Simulation summary

| formula | space group | case | theory | result | measured |
|---|---|---|---|---|---|
| delafossite CuLaO2 | R-3m, rhombohedral | - | DFT (PBEsol) | shear modulus (Hill average) 26.90 GPa; Young's modulus (Hill average) 74.61 GPa; elastic constant C11 164.9 GPa; elastic constant C12 71.07 GPa; elastic constant C13 79.58 GPa | - |
| 4H-Ag | - | - | PET-OMAD-S (machine-learned potential) | shear modulus (Hill average) 44.45 GPa; Young's modulus (Hill average) 117.9 GPa; elastic constant C11 176.9 GPa; elastic constant C12 83.23 GPa; elastic constant C13 77.40 GPa; elastic constant C33 187.5 GPa | Ag (Fm-3m): shear modulus 30.3 GPa (293 K, isotropic aggregate); Ag (fcc, Fm-3m): Young's modulus 80 GPa |
| zinc-blende GaSb | F-43m, cubic | uniaxially strained by -2% along [001] | DFT (PBEsol) | shear modulus (Hill average) 31.10 GPa; Young's modulus (Hill average) 78.27 GPa; energy relative to the unstrained cell 2.097 meV/atom; Poisson's ratio (Hill average) 0.258; longitudinal speed of sound in a polycrystal 4.118 km/s; transverse speed of sound in a polycrystal 2.351 km/s | unstrained GaSb (F-43m): shear modulus 34.2 GPa (isotropic average of measured elastic constants), longitudinal speed of sound 4.26 km/s (298 K), transverse speed of sound 2.52 km/s; unstrained GaSb (sphalerite, F-43m): Poisson's ratio 0.3; unstrained GaSb (zincblende, F-43m): Young's modulus 88 GPa (isotropic polycrystal average) |
| face-centered cubic Rh | - | 5 GPa | PET-OMAD-S (machine-learned potential) | shear modulus (Hill average) 190.9 GPa; Young's modulus (Hill average) 475.5 GPa; elastic constant C11 521.1 GPa; elastic constant C12 206.0 GPa; elastic constant C44 217.2 GPa; Poisson's ratio (Hill average) 0.245 | Rh (Fm-3m) at ambient pressure: Young's modulus 373 GPa (mechanical resonance at room temperature), C11 413 GPa (single crystal), C12 194 GPa (single crystal), Poisson's ratio 0.26 (polycrystal, 295 K); Rh (fcc, Fm-3m) at ambient pressure: shear modulus 147 GPa (298 K, annealed), C44 184 GPa (300 K) |
| rock-salt PbSe | Fm-3m | - | DFT (PBE) | shear modulus (Hill average) 27.46 GPa; Young's modulus (Hill average) 68.95 GPa; elastic constant C11 116.4 GPa; elastic constant C12 12.29 GPa; elastic constant C44 17.37 GPa; Poisson's ratio (Hill average) 0.256 | shear modulus 26.2 GPa (isotropic average of measured elastic constants), Young's modulus 65.2 GPa (rock salt, ultrasonic sound velocity), C11 123.7 GPa (rock salt, 298 K), C12 19 GPa (cubic), C44 15.53 GPa (cubic, single crystal, 298 K), Poisson's ratio 0.27 (polycrystal) |
| ZnTl2Y3 | P-3m1, trigonal | - | PET-OMAD-S (machine-learned potential) | shear modulus (Hill average) 23.30 GPa; Young's modulus (Hill average) 62.00 GPa; highest zone-centre vibration of the computed cell 152.6 cm⁻¹; energy of mixing from YTl and YZn in the Pm-3m structure -3.706 meV/atom; Poisson's ratio (Hill average) 0.330; longitudinal speed of sound in a polycrystal 3.328 km/s | - |
| B2 AlIr | Pm-3m, cubic | - | DFT (PBEsol) | shear modulus (Hill average) 116.2 GPa; Young's modulus (Hill average) 301.6 GPa; elastic constant C11 367.2 GPa; elastic constant C12 188.8 GPa; elastic constant C44 138.7 GPa; highest zone-centre vibration of the computed cell 337.1 cm⁻¹ | - |
| InF3 | R-3c, rhombohedral | - | PET-OMAD-S (machine-learned potential) | shear modulus (Hill average) 20.23 GPa; Young's modulus (Hill average) 44.32 GPa; elastic constant C11 40.17 GPa; elastic constant C12 -9.74 GPa; elastic constant C13 18.84 GPa; elastic constant C33 58.67 GPa | - |
| CdMgTe2 | R3m, rhombohedral | - | DFT (PBEsol) | shear modulus (Hill average) 12.80 GPa; Young's modulus (Hill average) 34.62 GPa; elastic constant C11 60.24 GPa; elastic constant C12 30.83 GPa; elastic constant C13 26.78 GPa | - |
| Li2NaSb | Fm-3m, cubic | - | SevenNet-l3i5 (machine-learned potential) | shear modulus (Hill average) 9.97 GPa; Young's modulus (Hill average) 26.80 GPa; elastic constant C11 41.21 GPa; elastic constant C12 22.44 GPa; elastic constant C44 10.37 GPa; Poisson's ratio (Hill average) 0.344 | - |
| Li4H3Cl | Pm-3m | - | DFT (PBEsol) | shear modulus (Hill average) 30.60 GPa; Young's modulus (Hill average) 71.10 GPa; highest zone-centre vibration of the computed cell 768.6 cm⁻¹; Poisson's ratio (Hill average) 0.162; longitudinal speed of sound in a polycrystal 7.863 km/s; transverse speed of sound in a polycrystal 4.995 km/s | - |
| Zr3HfN4 | P-6m2, hexagonal | - | PET-OMAD-S (machine-learned potential) | shear modulus (Hill average) 146.7 GPa; Young's modulus (Hill average) 363.0 GPa; elastic constant C11 433.0 GPa; elastic constant C12 145.9 GPa; elastic constant C13 115.3 GPa; elastic constant C33 453.1 GPa | - |
| rock-salt BaSe | Fm-3m | - | PET-OMAD-S (machine-learned potential) | shear modulus (Hill average) 20.59 GPa; Young's modulus (Hill average) 52.54 GPa; elastic constant C11 89.51 GPa; elastic constant C12 13.88 GPa; elastic constant C44 13.37 GPa; highest zone-centre vibration of the computed cell 111.8 cm⁻¹ | - |
| 2H-SnS2 | - | uniaxially strained by -1.5% along [1-100] | PBE+D3(BJ) | shear modulus (Hill average) 23.29 GPa; Young's modulus (Hill average) 57.71 GPa; energy relative to the unstrained cell 1.921 meV/atom; uniaxial stress, positive in tension -1.662 GPa; Poisson's ratio (Hill average) 0.239 | - |
| B2AlN3 | P3m1 | - | PET-OMAD-S (machine-learned potential) | shear modulus (Hill average) 194.5 GPa; Young's modulus (Hill average) 474.5 GPa; elastic constant C11 552.4 GPa; elastic constant C12 161.6 GPa; elastic constant C13 90.13 GPa; elastic constant C33 762.6 GPa | - |
| SnAgPdSb | P3m1, trigonal | - | PET-MAD-S 1.6 (machine-learned potential) | shear modulus (Hill average) 12.79 GPa; Young's modulus (Hill average) 36.21 GPa; elastic constant C11 84.63 GPa; elastic constant C12 71.72 GPa; elastic constant C13 52.87 GPa; elastic constant C33 118.7 GPa | - |